DFT results

r²SCAN predicts that Ti2Zr2O (P4/mmm) (-0.8% biaxial strain in the (110) plane) has a unit cell dimension a of 4.519 Å, a lattice constant c of 4.049 Å, a calculated density of 5.909 g/cm^3, a ⟨d_NN⟩ of 2.320 Å, a shortest Zr–neighbor distance in the first coordination shell of 2.259 Å and a longest Zr bond length in the first coordination shell of 2.259 Å.
AM05 predicts that Co3Mn (P6_3/mmc, No. 194) (remark: doubtful: it includes the strain energy of another functional's geometry) has a ΔE_f of 0.04 eV per atom.
HSE predicts that CsCl-type GaIr (remark: doubtful: it includes the strain energy of another functional's geometry) has a ΔE_f of -0.59 eV per atom. Measurements on GaIr (Pm-3m) find a formation enthalpy of -86.6 kJ/mol, or -0.449 eV per atom (give or take 0.019, by direct synthesis calorimetry).
HSE predicts that Ni9Mn2Hf (P4/mmm, No. 123) (+1.5% [100] uniaxial strain) has a theoretical E_gap of 0.00 eV.